We ran rVV10 on R-Nb2O5 (remark: doubtful) and found that its hole mass (harmonic mean over directions) is 1.951 m_e. We ran PET-OMat-S (machine-learned potential) on C2Mo3N2Ta (space group R-3m, rhombohedral) and found that its elastic constant C44 is 44.61 GPa, its Poisson's ratio (Hill average) is 0.398, its longitudinal speed of sound in a polycrystal is 6.328 km/s, its transverse speed of sound in a polycrystal is 2.607 km/s and its elastic Debye temperature is 400.8 K. We ran HSE12 on δ-Al3Ni2 (space group P-3m1) (+0.75% shear strain between [1-100] and [0001]) and found that its calculated band gap is 0.00 eV. We ran DFT (r2SCAN) on Ag4CdSc5 (space group P4/mmm, tetragonal) and found that its calculated band gap is 0.00 eV. When Ag3AsK3Sb (space group R3m, rhombohedral) (at 3 GPa) is calculated with hybrid DFT (HSE06), the change in volume is -10.18 %. When AmO2 (space group P42/mnm, tetragonal) is calculated with DFT (r2SCAN) (remark: doubtful), the calculated band gap is 0.00 eV. We ran SevenNet-0 (machine-learned potential) on NSbSr2Zn (space group P21/m, monoclinic) (remark: without LO-TO splitting) and found that its highest zone-center phonon frequency is 516 cm-1. We ran HSE06+D3 on BrCl3Sn (space group Pmn21, orthorhombic) (at 1 GPa) and found that its mean electron effective mass is 0.72 m_e. When AgN4NaTa2 (space group P1, triclinic) (at 8 GPa) is calculated with DFT (r2SCAN), the hole mass (harmonic mean over directions) is 1.320 m_e. We ran hybrid DFT (HSE06) on CaHfO6Pb2 (space group P4mm, tetragonal) (at the lattice parameters of BaHfPb2O6) and found that its calculated smallest direct gap is 2.958 eV. When CrCuV2 (space group P4/mmm, tetragonal) is calculated with rSCAN, the calculated band gap is 0.00 eV. We ran TPSSh on MgHg2Pb2Se5 (space group I-4m2) and found that its calculated band gap is 1.31 eV. When I2O2Sr2Zn (space group C2/m, monoclinic) is calculated with DFT-PBEsol (remark: without LO-TO splitting), the highest zone-center phonon frequency is 647 cm-1. Measurements on unstrained YCuO2 (phase not stated) find an optical gap of 3.5 eV. We ran hybrid DFT (HSE06) on 2H-YCuO2 (space group P63/mmc) (-3% biaxial strain in the (0001) plane) and found that its calculated band gap is 4.04 eV. Experiment gives RhIn (Pm-3m) a volume of 16.32 Å³/atom (diffraction). When CsCl-type RhIn (space group Pm-3m) is calculated with r2SCAN+rVV10, the volume is 16.4 Å³/atom. Measurements on B2W (P6/mmm) find a volume of 8.03 Å³/atom (diffraction). We ran hybrid DFT (HSE06) on B2W (space group R-3m, rhombohedral) and found that its volume is 9.5 Å³/atom. We ran DFT (LDA) on Ge3N8SiSn2 (space group Pm, monoclinic) (remark: doubtful: it includes the strain energy of another functional's geometry) and found that its formation energy is -0.39 eV/atom. We ran DFT-PBEsol on hexagonal GaMn3 and found that its formation energy is -0.01 eV/atom. We ran optB88-vdW on AuBiGe4Sb4 (space group P2, monoclinic) (at 3 GPa) and found that its volume is 25.3 Å³/atom. When MnNi6Cu (space group P4/mmm) is calculated with MACE-MPA-0 (machine-learned potential), the volume is 11.3 Å³/atom. We ran hybrid DFT (HSE06) on AlInSb2 (space group P3m1, trigonal) and found that its density is 4.992 g/cm³, its mean distance to the nearest neighbour is 2.714 Å, its lattice constant a is 4.478 Å, its lattice constant c is 7.382 Å and its mean distance from the Sb site to its 4 nearest neighbours is 2.752 Å. We ran M06-SX on Pt2Si3 (space group P63/mmc, hexagonal) (at 12 GPa) and found that its calculated band gap is 0.00 eV. We ran hybrid DFT (HSE06) on SrPbHf2O6 (space group Imm2) (-1.5% biaxial strain in the (100) plane) and found that its calculated smallest direct gap is 4.808 eV, its median energy of the optical transitions is 9.051 eV, its energy relative to the unstrained cell is 7.306 meV/atom and its mean in-plane stress, positive in tension is -5.596 GPa. We ran rVV10 on C3Cl3N3 (space group C2/c, monoclinic) (remark: doubtful) and found that its hole mass (harmonic mean over directions) is 1.619 m_e. When Ti2PtAl3 (space group Cmmm) is calculated with r2SCAN+rVV10, the density of states within about 0.2 eV of the Fermi level is 0.614 states/eV per atom. We ran hybrid DFT (HSE06) on Ca2LiGa3Al4 (space group P-4m2) and found that its volume is 20.1 Å³/atom. When MoSe2 (space group Pa-3, cubic) is calculated with DFT (LDA) (remark: doubtful), the volume is 19.2 Å³/atom. When HfNi3 (space group Pmmn, orthorhombic) is calculated with hybrid DFT (HSE06), the volume is 12.7 Å³/atom. We ran DFT-PBEsol on F2I2Rb2Sr (space group I4/mmm, tetragonal) and found that its elastic constant C13 is 3.56 GPa, its elastic constant C33 is 26.78 GPa, its elastic constant C44 is 6.08 GPa, its Poisson's ratio (Hill average) is 0.244, its longitudinal speed of sound in a polycrystal is 2.874 km/s and its transverse speed of sound in a polycrystal is 1.673 km/s. When Al2MoRh3 (space group P4/mmm, tetragonal) (uniaxial strain ∥ [001]: -0.75%) is calculated with DFT (r2SCAN), the lattice constant a is 2.874 Å, the lattice constant c is 9.864 Å, the density is 9.345 g/cm³, the mean distance to the nearest neighbour is 2.580 Å, the shortest distance from Mo to its first shell of neighbours is 2.753 Å and the longest distance from Mo to its first shell of neighbours is 2.874 Å. When CV2 (phase not stated) is measured, the formation enthalpy is -147.28 kJ/mol, or -0.50881 eV/atom (298 K). When CV2 (space group I4/mcm, tetragonal) is calculated with DFT-PBEsol, the formation energy is -0.41 eV/atom. Experimentally, LiLa2TaO6 (P21/c) has a = 5.621, b = 5.776 Å (powder X-ray diffraction, on the paper's own axes). We ran hybrid DFT (HSE06) on LiLa2TaO6 (space group P21/c) (at 3 GPa) and found that its lattice constant a is 5.576 Å, its lattice constant b is 5.726 Å, its lattice constant c is 9.635 Å, its density is 7.404 g/cm³, its mean distance to the nearest neighbour is 2.070 Å and its shortest distance from Ta to its first shell of neighbours is 1.972 Å.